First-principles data

FePdPt (Cmmm) was studied in r²SCAN, where its formation energy from the elements equals -0.25 eV per atom.
Experimentally, CW (P-6m2) has a volume of 10.38 Å³/atom (diffraction). Within r²SCAN, rock salt CW is found to have an atomic volume of 10.4 Å³ per atom.
Within r2SCAN+rVV10, AlS₃SeV (C2/m) (remark: the magnetic order is undecided) is found to have a largest atomic magnetic moment of 1.28 Bohr magnetons, a saturation magnetization of 0.13 T, an abs((N_↑ − N_↓)/(N_↑ + N_↓)) at EF of 91 % and a lowest energy among non-FM spin configurations, referenced to FM of 0.0 meV per magnetic atom.
FeGa₃ (P4₂/mnm) was studied in r²SCAN, where its density ρ equals 7.08 g/cm3 and its cohesive energy equals 3.40 eV per atom.
The (110) facet of Na₂Se₃Sn₂ (Cc) was studied in r2SCAN+rVV10, where its surface formation energy equals 0.34 J m⁻².
CaCl₄CuNa (P4₁22) was studied in r²SCAN, where its net magnetic moment μ equals 0.00 Bohr magnetons per atom.
Within r²SCAN, PdZrO3 (P21) is found to have a density ρ of 6.92 g/cm3, a ΔE vs. competing phases of 68 meV per atom and a cohesive energy of 6.07 eV per atom.
Within r²SCAN, LaO₆TaTc (C2/m) is found to have a density ρ of 6.99 g/cm3, a ΔE vs. competing phases of 33 meV per atom and a cohesive energy of 6.78 eV per atom.
Within r²SCAN, AlNi₂W (Fm3̄m) is found to have a formation energy from the elements of -0.14 eV per atom.
FeO₅PdSb (P1̄) was studied in r2SCAN+U+rVV10, where its atomic volume equals 12.0 Å³ per atom.
ZnSiO2 (P1) was studied in r²SCAN, where its density ρ equals 3.68 g/cm3, its ΔE vs. competing phases equals 30 meV per atom, its cohesive energy equals 5.19 eV per atom and its D(EF) equals 0.06 per eV per atom.
Within PET-OMat, harmonic, on a structure that the potential relaxed and DFT didn't, OScZn (P3̄) is found to have a lowest Γ-point optical phonon frequency from a machine-learned potential (negative if imaginary) of 21 1/cm, an ω_max(Γ) (MLIP, no LO-TO splitting) of 728 1/cm, a lowest phonon frequency at cell-doubling wavevectors from a machine-learning potential (negative if imaginary) of 10 1/cm, an imaginary soft-mode frequency from an ML potential (most negative value, 0 if none) of 0 1/cm, a highest phonon frequency from a machine-learned interatomic potential of 728 1/cm and an average vibrational frequency calculated with a machine-learned force field of 253 1/cm.